Simulation summary

r²SCAN+U gives orthorhombic Li2NiO2 a gap slope with pressure of 11.4 meV/GPa, a theoretical gap slope with log volume of -1.18 eV, a theoretical least direct gap slope with log volume of -1.01 eV and a hydrostatic bulk modulus of 104 GPa.
DFT (r2SCAN) predicts that YInF6 in Fm-3m has a gap slope with pressure of 79.6 meV/GPa, a theoretical gap slope with log volume of -6.87 eV, a theoretical least direct gap slope with log volume of -6.87 eV and a hydrostatic bulk modulus of 86.3 GPa.
r²SCAN+rVV10 gives monoclinic C6H18O8P2Zn in C2/c a gap slope with pressure of 146 meV/GPa, a theoretical gap slope with log volume of -1.67 eV, a theoretical least direct gap slope with log volume of -1.50 eV and a hydrostatic bulk modulus of 11.4 GPa.
r²SCAN+rVV10 predicts that orthorhombic Rb2Ag2HfTe4 in C222 has a gap slope with pressure of -116 meV/GPa, a theoretical gap slope with log volume of 2.67 eV, a theoretical least direct gap slope with log volume of 1.81 eV and a hydrostatic bulk modulus of 23.1 GPa.
r²SCAN+rVV10 gives (C6H8N2)(C6I2F4) in P-1 a gap slope with pressure of -129 meV/GPa, a theoretical gap slope with log volume of 1.59 eV, a theoretical least direct gap slope with log volume of 1.53 eV and a hydrostatic bulk modulus of 12.4 GPa.
DFT (r2SCAN) gives tetragonal Ag2ScInS4 in I-4 a gap slope with pressure of 29.2 meV/GPa, a theoretical gap slope with log volume of -1.73 eV, a theoretical least direct gap slope with log volume of -1.61 eV and a hydrostatic bulk modulus of 59.2 GPa.
r²SCAN+rVV10 predicts that Cu2Pt(NH3)2(CN)6 in P-3m1 has a gap slope with pressure of 70.0 meV/GPa, a theoretical gap slope with log volume of -1.27 eV, a theoretical least direct gap slope with log volume of -1.27 eV and a hydrostatic bulk modulus of 18.2 GPa.
r²SCAN+U predicts that rhombohedral Ba2Nb3WO12 in R-3m has a gap slope with pressure of 23.1 meV/GPa, a theoretical gap slope with log volume of -2.23 eV, a theoretical least direct gap slope with log volume of -2.42 eV, a log moment slope with log volume of 0.05 and a hydrostatic bulk modulus of 96.6 GPa.
r²SCAN+U gives VO2 in Pca21 a gap slope with pressure of -10.0 meV/GPa, a theoretical gap slope with log volume of 2.34 eV, a theoretical least direct gap slope with log volume of 2.52 eV, a log moment slope with log volume of 0.56 and a hydrostatic bulk modulus of 234 GPa. In experiments on VO2 (monoclinic M1, P21/c), the bulk modulus is 194 GPa (single crystal, 300 K, single-crystal XRD equation of state).
r²SCAN+rVV10 gives tetragonal diindium triselenide (In2Se3) in I41md a gap slope with pressure of -13.6 meV/GPa, a theoretical gap slope with log volume of 0.25 eV, a theoretical least direct gap slope with log volume of 0.25 eV and a hydrostatic bulk modulus of 18.5 GPa. Experimentally, In2Se3 (beta' (monoclinic, layered), C2/m) has a bulk modulus of 41.7 GPa (powder, synchrotron XRD in diamond anvil cell).
r²SCAN+U predicts that monoclinic chromium metaphosphate (CrP3O9) in P21/c has a gap slope with pressure of 66.6 meV/GPa, a theoretical gap slope with log volume of -3.57 eV, a theoretical least direct gap slope with log volume of -3.57 eV, a log moment slope with log volume of 0.01 and a hydrostatic bulk modulus of 53.5 GPa.
DFT (r2SCAN) gives monoclinic Ba5Pt2O9(O2) in C2/c a gap slope with pressure of -0.2 meV/GPa, a theoretical gap slope with log volume of 0.02 eV, a theoretical least direct gap slope with log volume of -0.04 eV, a log moment slope with log volume of 0.29 and a hydrostatic bulk modulus of 86.8 GPa.
r²SCAN+rVV10 gives monoclinic Cs2KPaS4 in P2/m a gap slope with pressure of 19.0 meV/GPa, a theoretical gap slope with log volume of -0.60 eV, a theoretical least direct gap slope with log volume of -0.67 eV and a hydrostatic bulk modulus of 31.4 GPa.
r²SCAN+rVV10 gives cubic Fr2Te in Fm-3m a gap slope with pressure of 78.9 meV/GPa, a theoretical gap slope with log volume of -0.92 eV, a theoretical least direct gap slope with log volume of -2.48 eV and a hydrostatic bulk modulus of 11.7 GPa.
DFT (r2SCAN) gives monoclinic Ru2SbAs3 in Pm a gap slope with pressure of -2.7 meV/GPa, a theoretical gap slope with log volume of 0.40 eV, a theoretical least direct gap slope with log volume of -0.85 eV and a hydrostatic bulk modulus of 148 GPa.
r²SCAN+rVV10 predicts that monoclinic ThI2Cl2 in C2/m has a gap slope with pressure of -63.5 meV/GPa, a theoretical gap slope with log volume of 0.86 eV, a theoretical least direct gap slope with log volume of -0.17 eV and a hydrostatic bulk modulus of 13.6 GPa.
r²SCAN+rVV10 gives rhombohedral AuIrTe2 in R-3m a gap slope with pressure of -19.6 meV/GPa, a theoretical gap slope with log volume of 1.70 eV, a theoretical least direct gap slope with log volume of -0.02 eV and a hydrostatic bulk modulus of 86.5 GPa.
r²SCAN+U gives monoclinic FeCr(PO4)2 in P21/m a gap slope with pressure of -4.3 meV/GPa, a theoretical gap slope with log volume of 0.33 eV, a theoretical least direct gap slope with log volume of 0.37 eV, a log moment slope with log volume of 0.05 and a hydrostatic bulk modulus of 75.8 GPa.
DFT (r2SCAN) predicts that trigonal Sc2AlF9 in P-3m1 has a gap slope with pressure of 58.2 meV/GPa, a theoretical gap slope with log volume of -6.32 eV, a theoretical least direct gap slope with log volume of -6.48 eV and a hydrostatic bulk modulus of 109 GPa.
DFT (r2SCAN) predicts that rhombohedral NZP (NaZr2(PO4)3) in R-3c has a gap slope with pressure of 13.9 meV/GPa, a theoretical gap slope with log volume of -1.25 eV, a theoretical least direct gap slope with log volume of -1.18 eV and a hydrostatic bulk modulus of 89.9 GPa.
r²SCAN+rVV10 gives cubic GaAl3Sb4 in P-43m a gap slope with pressure of 42.9 meV/GPa, a theoretical gap slope with log volume of -2.44 eV and a hydrostatic bulk modulus of 57.0 GPa.
DFT (r2SCAN) gives Li2B6O9F2 in Cc a gap slope with pressure of 95.6 meV/GPa, a theoretical gap slope with log volume of -3.05 eV, a theoretical least direct gap slope with log volume of -3.36 eV and a hydrostatic bulk modulus of 31.9 GPa.
r²SCAN+U predicts that pyrochlore Hg2Mn2SF6 has a gap slope with pressure of 38.3 meV/GPa, a theoretical gap slope with log volume of -3.43 eV, a theoretical least direct gap slope with log volume of -3.43 eV, a log moment slope with log volume of 0.04 and a hydrostatic bulk modulus of 89.5 GPa.
r²SCAN+U predicts that monoclinic SrLaFeRuO6 in Pc has a gap slope with pressure of -8.0 meV/GPa, a theoretical gap slope with log volume of 1.42 eV, a theoretical least direct gap slope with log volume of 1.11 eV, a log moment slope with log volume of 0.14 and a hydrostatic bulk modulus of 177 GPa.
r²SCAN+rVV10 gives orthorhombic BaP4Te2 in Pnma a gap slope with pressure of -91.9 meV/GPa, a theoretical gap slope with log volume of 3.07 eV, a theoretical least direct gap slope with log volume of 2.52 eV and a hydrostatic bulk modulus of 33.5 GPa.
DFT (r2SCAN) predicts that Cu2SiTe2Se in Cmc21 has a gap slope with pressure of 13.4 meV/GPa, a theoretical gap slope with log volume of -0.83 eV, a theoretical least direct gap slope with log volume of -1.33 eV and a hydrostatic bulk modulus of 61.5 GPa.
r²SCAN+U predicts that monoclinic sodium chromium pyrophosphate (NaCrP2O7) in P21/c has a gap slope with pressure of 36.1 meV/GPa, a theoretical gap slope with log volume of -3.10 eV, a theoretical least direct gap slope with log volume of -3.22 eV, a log moment slope with log volume of 0.06 and a hydrostatic bulk modulus of 85.9 GPa.
DFT (r2SCAN) predicts that orthorhombic Ag2MgF4 in Cmmm has a gap slope with pressure of -28.2 meV/GPa, a theoretical gap slope with log volume of 1.63 eV, a theoretical least direct gap slope with log volume of 1.61 eV and a hydrostatic bulk modulus of 57.7 GPa.
DFT (r2SCAN) gives monoclinic CaHfGeO5 in C2/c a gap slope with pressure of 33.3 meV/GPa, a theoretical gap slope with log volume of -3.39 eV, a theoretical least direct gap slope with log volume of -3.39 eV and a hydrostatic bulk modulus of 102 GPa.
r²SCAN+U predicts that FeNb2O6 in P42/mnm has a gap slope with pressure of -14.0 meV/GPa, a theoretical gap slope with log volume of 2.70 eV, a theoretical least direct gap slope with log volume of 2.54 eV, a log moment slope with log volume of 0.09 and a hydrostatic bulk modulus of 194 GPa.
r²SCAN+U gives trigonal Ag2GaCrO4 in P-3m1 a gap slope with pressure of 15.0 meV/GPa, a theoretical gap slope with log volume of -2.35 eV, a theoretical least direct gap slope with log volume of -2.69 eV, a log moment slope with log volume of 0.24 and a hydrostatic bulk modulus of 156 GPa.
r²SCAN+rVV10 gives triclinic Na2Ir(OH)6 in P-1 a gap slope with pressure of -21.4 meV/GPa, a theoretical gap slope with log volume of 0.79 eV, a theoretical least direct gap slope with log volume of 0.55 eV, a log moment slope with log volume of 0.07 and a hydrostatic bulk modulus of 36.8 GPa.